When diamond (carbon) is calculated with LDA, the volume is 5.5 Å³ per atom. In experiments on C (Fd-3m), the volume is 5.67 Å³/atom (323 K, diffraction).
When K5AuO2S (P4/mmm) is calculated with MACE-MPA-0+D3(BJ) (machine-learned potential), the volume is 27.0 Å³ per atom.